DFT results

rhombohedral WMn [R3̄m]
functional: PBE
remark: not the ground state
density of states at the Fermi level: 1.121 states/eV per atom
mean Fermi velocity: 4.225 10⁵ m/s
spin polarisation near the Fermi level: 13.89 %
largest spin moment on one atom: 1.634 μB
energy relative to the Cmmm structure: 244.3 meV/atom

NbPt₂Se₃S₃, two-dimensional crystal
functional: r2SCAN+D3(BJ)
density of states at the Fermi level: 0.380 states/eV per atom

Nb [Fm-3m]
functional: PBEsol
density of states at the Fermi level: 1.464 states/eV per atom
mean Fermi velocity: 5.247 10⁵ m/s

HfMoP2 [Imm2], -3.6% uniaxial strain along [100], other dimensions held
functional: PBE
density of states at the Fermi level: 0.168 states/eV per atom
mean Fermi velocity: 3.327 10⁵ m/s
energy relative to the unstrained cell: 21.07 meV/atom
uniaxial stress, positive in tension: -11.80 GPa

Cu7Zn [P2/m], +0.8% biaxial strain in the (001) plane
functional: PW91
density of states at the Fermi level: 0.286 states/eV per atom

orthorhombic HfVSi₂ [Cmmm], on the lattice of TiVSi2
functional: rVV10
density of states at the Fermi level: 0.451 states/eV per atom
mean Fermi velocity: 4.227 10⁵ m/s

SrHfBi2Sb4 [P4/mmm], at 3 GPa
functional: LDA (VWN)
remark: doubtful: the k-mesh, or the interpolation on it, may be too coarse
density of states at the Fermi level: 0.734 states/eV per atom

Ti2CN [P4/mmm], +2% biaxial strain in the (001) plane
functional: LDA (VWN)
density of states at the Fermi level: 0.334 states/eV per atom
mean Fermi velocity: 5.807 10⁵ m/s

Ba2TiNbSe6 [P-3m1]
functional: PBEsol
remark: doubtful
density of states at the Fermi level: 0.143 states/eV per atom

monoclinic PbSn₉ [C2], at 1 GPa
functional: PBEsol
density of states at the Fermi level: 0.448 states/eV per atom

hexagonal GaAs [P6₃/mmc], at 4 GPa
functional: LDA (VWN)+SOC
density of states at the Fermi level: 0.396 states/eV per atom

orthorhombic PtNiSi₂ [Pmc2₁], -2% uniaxial strain along [010]
functional: WC
density of states at the Fermi level: 0.227 states/eV per atom

Heusler MgNi₂In, +0.75% biaxial strain in the (001) plane
functional: r²SCAN
density of states at the Fermi level: 0.595 states/eV per atom
mean Fermi velocity: 5.916 10⁵ m/s

hexagonal ordered Ta₀.₅Nb₀.₅P [P6̄m2], at 3 GPa
functional: WC
density of states at the Fermi level: 0.621 states/eV per atom
mean Fermi velocity: 3.431 10⁵ m/s

Ni
functional: PBEsol
density of states at the Fermi level: 1.683 states/eV per atom
mean Fermi velocity: 2.875 10⁵ m/s
spin polarisation near the Fermi level: -80.48 %
largest spin moment on one atom: 0.616 μB
measured: ordered moment 0.62 μB (for Ni, neutron scattering)

AlB2-type MgB₂ [P6/mmm]
functional: PBEsol+D3(BJ)
density of states at the Fermi level: 0.230 states/eV per atom
mean Fermi velocity: 8.543 10⁵ m/s